Benchmark for CsNaS (P4/nmm)

Lattice constant c
- calculated, DFT (PBEsol): 7.812 Å
- calculated, hybrid DFT (HSE06): 7.89 Å
- calculated, DFT (PBE): 7.973 Å
- measured: 7.856 Å (diffraction)

Lattice constant a
- calculated, DFT (PBE): 4.838 Å
- calculated, hybrid DFT (HSE06): 4.812 Å
- calculated, DFT (PBEsol): 4.744 Å
- measured: 4.821 Å (diffraction)

Volume
- calculated, r2SCAN+D3(BJ): 29.59 Å³/atom
- calculated, AM05: 30.31 Å³/atom
- calculated, HSEsol: 29.2 Å³/atom
- calculated, vdW-DF3-opt2: 29.43 Å³/atom
- calculated, DFT (PBEsol): 29.3 Å³/atom
- calculated, r2SCAN+rVV10: 29.49 Å³/atom
- calculated, DFT (LDA): 27.61 Å³/atom
- calculated, hybrid DFT (HSE06): 30.45 Å³/atom
- calculated, PET-OMAD-S (machine-learned potential): 29.28 Å³/atom
- calculated, PBE+D3(BJ): 29.39 Å³/atom
- calculated, PET-OMAD-S+D3(BJ) (machine-learned potential): 27.45 Å³/atom
- calculated, DFT (PBE): 31.11 Å³/atom
- calculated, PET-MAD-S 1.6 (machine-learned potential): 29.9 Å³/atom
- calculated, DFT (r2SCAN): 30.28 Å³/atom
- measured: 30.43 Å³/atom (diffraction)